{"compound": "Zr₂CN", "space_group": "R-3m", "method": "r2SCAN", "atomic volume [A^3/atom]": 13}
{"compound": "Ni3PdSb3", "space_group": "Pbcm", "method": "r2SCAN+rVV10", "atomic volume [A^3/atom]": 16}
{"compound": "GeN", "space_group": "Pnnm", "method": "r2SCAN", "atomic volume [A^3/atom]": 15}
{"compound": "half-Heusler TiRhSb", "space_group": "F-43m", "method": "r2SCAN", "atomic volume [A^3/atom]": 19}
{"compound": "CsPaTe₃", "space_group": "P6₃/mmc", "system": "treated as non-magnetic", "method": "HSEsol", "atomic volume [A^3/atom]": 42}
{"compound": "MoCoPt2", "space_group": "P21/m", "method": "r2SCAN", "atomic volume [A^3/atom]": 14}
{"compound": "Sc3B", "space_group": "P-3m1", "method": "r2SCAN", "atomic volume [A^3/atom]": 19}
{"compound": "La₂FeTe₄", "space_group": "P2₁", "method": "r2SCAN+rVV10", "atomic volume [A^3/atom]": 32}
{"compound": "Nd6Fe2Ga", "space_group": "Immm", "method": "r2SCAN", "atomic volume [A^3/atom]": 28}
{"compound": "Sc₄Mg₃Ag₃", "space_group": "Pmm2", "method": "r2SCAN", "atomic volume [A^3/atom]": 21}
{"compound": "orthorhombic barium disilicide", "space_group": "Pnma", "method": "r2SCAN", "atomic volume [A^3/atom]": 29, "observed": "volume 29.03 Å³/atom (diffraction)"}
{"compound": "Mg₇Zn₂Fe₂₁O₃₉N", "space_group": "P1", "method": "r2SCAN", "atomic volume [A^3/atom]": 11}
{"compound": "ZrVGe₂", "space_group": "Pbam", "method": "r2SCAN", "atomic volume [A^3/atom]": 17}
{"compound": "Mg₃IrO₆", "space_group": "R-3", "method": "HSE06", "atomic volume [A^3/atom]": 11}
{"compound": "Cu₄AlTe₅", "space_group": "I-4", "method": "BEEF-vdW", "atomic volume [A^3/atom]": 27}
{"compound": "CuMgCrTe₃", "space_group": "P6₃mc", "method": "r2SCAN+rVV10", "atomic volume [A^3/atom]": 27}
{"compound": "Nb2Cr4C3", "space_group": "Pnma", "system": "no spin", "method": "r2SCAN", "atomic volume [A^3/atom]": 11}
{"compound": "HfMnNiZn2Ge4", "space_group": "P3m1", "method": "r2SCAN", "atomic volume [A^3/atom]": 18}
{"compound": "Mo₄Fe₄GeSi₃", "space_group": "Pmn2₁", "method": "r2SCAN", "atomic volume [A^3/atom]": 13}
{"compound": "LaSc₃Si₃", "space_group": "Cc", "method": "r2SCAN", "atomic volume [A^3/atom]": 21}
{"compound": "Ba₃RhSe₅", "space_group": "P2₁/m", "method": "r2SCAN", "atomic volume [A^3/atom]": 31}
{"compound": "MgOs₂O₆", "space_group": "Pbcn", "method": "r2SCAN", "atomic volume [A^3/atom]": 11}
{"compound": "CaAl₅P₃", "space_group": "R3m", "method": "r2SCAN", "atomic volume [A^3/atom]": 22}
{"compound": "Ge₂Te", "space_group": "P-3m1", "method": "r2SCAN+rVV10", "atomic volume [A^3/atom]": 26}